Computed values

Task: estimate the DFT-PBEsol result for manganese aluminium boride MAB phase ((100) in-plane biaxial strain of +2.4%).
Answer: net magnetization 0.2 μ_B/atom

Task: estimate the DFT (r2SCAN) result for tetragonal Au2Cu2O3 [I4_1/amd] (with the lattice vectors of Ag2Cu2O3) (remark: doubtful).
Answer: net magnetization 0.3 μ_B/atom

Q: What does DFT (r2SCAN) give for orthorhombic Cs2Na2HfTe4 [C222]?
A: The V/N is 44 Å3/atom.

Q: What does DFT-PBEsol give for rhombohedral NaRhF6 [R-3] ((0001) in-plane biaxial strain of -0.5%)?
A: The net magnetization is 0.2 μ_B/atom.

Task: estimate the HSE06+D3(BJ) result for trigonal WMoAs2Br2 [P3m1] ((0001) in-plane biaxial strain of +2%).
Answer: theoretical direct band gap 1.442 eV

Q: What does RPA@r²SCAN give for hexagonal MgMoN2 [P6_3mc]?
A: The ΔHf is -0.6 eV atom⁻¹.

Task: estimate the r²SCAN+D3(BJ) result for orthorhombic ZrS3 (zirconium trisulphide) [Cmcm] (at 1.5 GPa).
Answer: electron band mass 0.77 mₑ

Task: estimate the r²SCAN+rVV10 result for tetragonal BaSrCaFeO6 [I-4m2].
Answer: electronic DOS in a window of about ±0.4 eV centered on the Fermi energy 0.356 states/eV per atom, spin polarization near the Fermi level -87.08 % and highest spin moment of any atom 2.395 Bohr magnetons

Q: What does DFT (r2SCAN) give for trigonal MnFe2Co4Pt2 [P3m1] ((0001) in-plane biaxial strain of -2%)?
A: The electronic DOS in a window of about ±0.2 eV centered on the Fermi energy is 0.714 states/eV per atom, the spin polarization near the Fermi level is -56.19 % and the highest spin moment of any atom is 3.239 Bohr magnetons.

Q: What does MACE-MPA-0 (machine-learned potential) give for Sr2ZnPBi [P21/m]?
A: The Hill shear modulus is 15.58 GPa, the Young's modulus (Voigt–Reuss–Hill average) is 39.98 GPa, the Poisson's ratio νH in the Hill approximation is 0.283, the polycrystalline longitudinal sound velocity is 3.196 km s⁻¹, the vt (polycrystal) is 1.759 km s⁻¹ and the θD from elastic constants is 184.4 K.

Q: What does MS2 give for tetragonal TaNbS [P4mm]?
A: The electronic DOS in a window of about ±0.2 eV centered on the Fermi energy is 0.565 states/eV per atom.

Q: What does DFT (LDA) give for monoclinic SbCl5 (antimony(V) chloride) [P2_1/c]?
A: The electron band mass is 0.58 mₑ.

Task: estimate the DFT (r2SCAN) result for cubic CdAg3 [Pm-3m].
Answer: ΔHf 0.0 eV atom⁻¹

Q: What does SevenNet-0 (machine-learned potential) give for orthorhombic La2Ag3Pd [Pmm2]?
A: The ΔHf is -0.4 eV atom⁻¹.

Task: estimate the hybrid DFT (HSE06) result for monoclinic AuMnS2 [P2/c].
Answer: net magnetization 0.5 μ_B/atom

Q: What does TASK give for tetragonal CaAgTeF [P4/nmm] (+0.5% strain applied along the [001] axis)?
A: The theoretical direct band gap is 2.624 eV.

Task: estimate the HISS result for rhombohedral Mn2V3AlS8 [R-3m] (with the lattice vectors of Mn2Cr3AlS8).
Answer: highest spin moment of any atom 4.449 Bohr magnetons

Task: estimate the HSE12 result for trigonal NaLi2AcP2 [P-3m1].
Answer: onset energy of strong light absorption (abs. coeff. 10/μm) 2.307 eV, R(589 nm) 30.41 %, index of refraction n for 589 nm light 3.455, optical extinction coefficient at a wavelength of 589 nm 0.113, index of refraction n for 193 nm light 2.277 and optical extinction coefficient at a wavelength of 193 nm 2.496

Q: What does DFT-PBEsol give for YLu2TaO7 [Cmcm] (+0.75% biaxial strain in the (001) plane)?
A: The mh* (harmonic average over directions) is 1.598 mₑ, the elastic strain energy is 1.218 meV per atom and the mean in-plane stress (negative in compression) is 2.325 GPa.

Q: What does rev-vdW-DF2 give for monoclinic SnGe3Se3Te [Pm] (under +3.38% shear between [010] and [100])?
A: The electron band mass is 0.19 mₑ.

Q: What does DFT-PBEsol give for rhombohedral VPbO2 [R-3m] (parallel spins)?
A: The electronic DOS in a window of about ±0.4 eV centered on the Fermi energy is 0.731 states/eV per atom, the spin polarization near the Fermi level is 90.08 % and the highest spin moment of any atom is 1.359 Bohr magnetons.

Q: What does SOGGA11 give for monoclinic Au8Zn2Ga [C2/m]?
A: The electronic DOS in a window of about ±0.4 eV centered on the Fermi energy is 0.281 states/eV per atom.

Task: estimate the PBE+U result for EuNiCd4 [Cmcm].
Answer: theoretical gap between occupied and unoccupied bands at the sampled k-points (may overestimate the band gap, reported as 0 below 0.1 eV) 0.00 eV

Q: What does PET-OMAD-S (machine-learned potential) give for rhombohedral Nb2Ru3Sn2 [R3m]?
A: The lowest ω_opt(Γ) (< 0 if imaginary) is 107.3 cm⁻¹.

Q: What does hybrid DFT (HSE06) give for monoclinic Na2PdNiO4 [P2/m] (parallel spins)?
A: The highest spin moment of any atom is 1.689 Bohr magnetons.

Q: What does DFT-PBEsol give for alpha-PbO2-type GeO2 [Pbcn] (-2% biaxial strain in the (010) plane)?
A: The theoretical band gap Eg is 2.1 eV.
In the lab, unstrained GeO2 (rutile, P42/mnm) shows a band gap of 4.68 eV (10 K, optical absorption).

Q: What does DFT-PBEsol give for tetragonal Cd2PbSiP4 [I-42m]?
A: The ΔHf is 0.0 eV atom⁻¹.

Task: estimate the DFT (LDA) result for cubic Co2O3 (dicobalt trioxide) [Ia-3] (with the lattice vectors of Mn2O3).
Answer: net magnetization 0.6 μ_B/atom

Task: estimate the hybrid DFT (HSE06) result for orthorhombic Ba2HfZrF12 [C222] ((100) in-plane biaxial strain of +1.5%).
Answer: theoretical direct band gap 8.742 eV, elastic strain energy 2.966 meV per atom and mean in-plane stress (negative in compression) 2.534 GPa

Q: What does DFT-PBEsol give for rhombohedral K5AgAs2 [R-3m] (with the lattice vectors of Rb5AgAs2)?
A: The Hill shear modulus is 4.91 GPa, the Young's modulus (Voigt–Reuss–Hill average) is 12.87 GPa, the C11 is 20.11 GPa, the C12 is 10.36 GPa and the C13 is 2.09 GPa.

Q: What does hybrid DFT (HSE06) give for cubic Ba2IrO6 [Fm-3m] ((110) in-plane biaxial strain of +4.5%) (remark: doubtful: the cell isn't fully relaxed)?
A: The V/N is 16 Å3/atom.

Task: estimate the DFT-PBEsol result for Cs4Ag2PAs [Amm2] (-1.6% biaxial strain in the (100) plane).
Answer: V/N 34 Å3/atom